GaBPAs (R3m), +2.4% biaxial strain in the (0001) plane, other dimensions held / PET-MAD-S 1.6 (machine-learned potential) (remark: without LO-TO splitting) / highest Γ-point phonon frequency 684 cm^-1
CHN5O3 (Cc), -0.8% strain applied along the [001] axis / r2SCAN+rVV10 (remark: doubtful) / electron effective mass 7.45 m_e
CdI2-type SiS2 / rev-vdW-DF2 / average volume per atom 18 Å³/atom; vs lab value: SiS2 (I-42d): volume = 21.34 Å³/atom (diffraction)
LaCuAg3Si2 (Amm2), (001) biaxial strain, ε = -1.5% / vdW-DF2 / density of electronic states g(E) within roughly 0.2 eV on either side of the Fermi level 0.333 states/eV per atom
MgZrO3 (R-3c) / DFT-PBEsol / average volume per atom 12 Å³/atom
ordered AlP0.5Sb0.5 (I-42d), -2.4% strain applied along the [100] axis / MS1 / harmonic average of the effective mass of holes over crystal directions 0.334 m_e
C18H10Cl2O2S2 (P-1), 4 GPa / rVV10 (remark: doubtful: the cell isn't fully relaxed) / electron effective mass 4.25 m_e
PbZn2SnSe4 (Pmmm) / DFT-r2SCAN / E_form -0.4 eV atom⁻¹